Computed values

Within PET-MAD-S 1.6 (machine-learned potential), tetragonal Hf2N2O [I4/mmm] (at 4.5 GPa) is found to have an atomic volume of 16.9 A^3/atom.
orthorhombic Ru2LaKO6 [Amm2] (+3.6% biaxial strain in the (001) plane) was studied in PBE, where its atomic volume equals 13.0 A^3/atom.
orthorhombic SnZnS2 [Pmm2] was studied in PBEsol, where its atomic volume equals 20.6 A^3/atom.
In2GaAlO6 [Cm] (-1% biaxial strain in the (001) plane) was studied in SevenNet-l3i5+D3(BJ) (machine-learned potential), where its atomic volume equals 11.7 A^3/atom.
Within PBEsol, monoclinic LiAgH2O2 [Pm] is found to have an atomic volume of 10.2 A^3/atom.
rhombohedral MoNb [R-3m] was studied in PBE, where its atomic volume equals 17.5 A^3/atom.
Within Tersoff (force field), SiGe [R-3m] (-2% biaxial strain in the (0001) plane) is found to have an atomic volume of 20.6 A^3/atom.
Within rigid-ion Morse (force field), Mg2Zn5O7 [R3m] (-0.5% biaxial strain in the (10-10) plane) is found to have an atomic volume of 11.7 A^3/atom.
Within PBE, cubic AlCo4SiO8 [F-43m] (+1.2% uniaxial strain along [111]) is found to have an atomic volume of 9.9 A^3/atom.
Within r2SCAN, orthorhombic Pd2CoNb3Ge3 [Amm2] is found to have an atomic volume of 15.2 A^3/atom.
Within PBE+U, rhombohedral V3Na2SeO8 [R-3m] is found to have an atomic volume of 12.2 A^3/atom.
SnSiO4 [C2] (-3% uniaxial strain along [001]) was studied in PET-OMat-S (machine-learned potential), where its atomic volume equals 18.3 A^3/atom.
Within r2SCAN, hexagonal ZnCa5O6 [P-6m2] (+3% biaxial strain in the (0001) plane) is found to have an atomic volume of 16.5 A^3/atom.
Within PBE, Sr2ZrRuO6 [C2/m] (+2% uniaxial strain along [100]) is found to have an atomic volume of 13.4 A^3/atom.
Within PBE, SnSi2CGe2 [Imm2] is found to have an atomic volume of 19.7 A^3/atom.
Within PET-OMAD-S (machine-learned potential), rhombohedral nickel trialuminide [R-3m] is found to have an atomic volume of 14.2 A^3/atom.
tetragonal TaHfN2 [P4/mmm] was studied in PBEsol, where its atomic volume equals 10.9 A^3/atom.
Experiment gives unstrained Ge (Fd-3m) a volume of 22.63 Å³/atom (diffraction). Within PBE, R8 germanium (+0.8% biaxial strain in the (0001) plane) is found to have an atomic volume of 21.8 A^3/atom.
Within PBE, Pb2SbI [P3m1] is found to have an atomic volume of 42.2 A^3/atom.
orthorhombic WTa [Cmmm] was studied in PET-OMat-S (machine-learned potential), where its atomic volume equals 17.1 A^3/atom.
Within PBEsol, monoclinic Ru4HfSrSi4 [C2/m] (-1.6% biaxial strain in the (010) plane) is found to have an atomic volume of 15.9 A^3/atom.
monoclinic AlGaO3 [Cm] (+0.75% biaxial strain in the (001) plane) was studied in PBEsol, where its atomic volume equals 10.1 A^3/atom.
Within SevenNet-l3i5 (machine-learned potential), orthorhombic Ni4CeSi [Cmmm] is found to have an atomic volume of 13.8 A^3/atom.
Within r2SCAN, tetragonal ordered K0.4Na0.6I [I4/mmm] is found to have an atomic volume of 38.4 A^3/atom.
In experiments on unstrained CuS (P63/mmc), the volume is 17.04 Å³/atom (diffraction). tetragonal copper(II) sulfide [P42/mmc] (-1.6% uniaxial strain along [100]) was studied in MACE-MPA-0 (machine-learned potential), where its atomic volume equals 17.9 A^3/atom.
trigonal ordered AlSe0.25S0.75 [P3m1] was studied in PET-OMat-S+D3(BJ) (machine-learned potential), where its atomic volume equals 22.2 A^3/atom.
orthorhombic Ag5F3I2 [Immm] was studied in MACE-MPA-0+D3(BJ) (machine-learned potential), where its atomic volume equals 19.4 A^3/atom.
Within PET-OMat-S (machine-learned potential), rhombohedral Ga2PtIrSc4 [R-3m] is found to have an atomic volume of 18.2 A^3/atom.
Within PBEsol, orthorhombic Sn3Ba2 [Immm] (+0.8% biaxial strain in the (010) plane) is found to have an atomic volume of 34.9 A^3/atom.
LiBaF3 [Pm-3m] was studied in PBE, where its atomic volume equals 13.1 A^3/atom.
CaCdZnS3 [P3m1] was studied in MACE-MPA-0 (machine-learned potential), where its atomic volume equals 25.9 A^3/atom.
rhombohedral ordered Ga0.5Al0.5N [R3m] was studied in PET-MAD-S 1.6 (machine-learned potential), where its atomic volume equals 10.9 A^3/atom.